Within MACE-MPA-0 (machine-learned potential), Rb₂Zn₂OSeS [Cm, No. 8] is found to have a heat of formation of -1.2 eV per atom.

In the lab, VSi2 (P6222) shows a formation enthalpy of -112.4 kJ/mol (powder, high-temperature calorimetry). Within DFT-PBEsol, C40 vanadium disilicide is found to have a heat of formation of -0.6 eV per atom.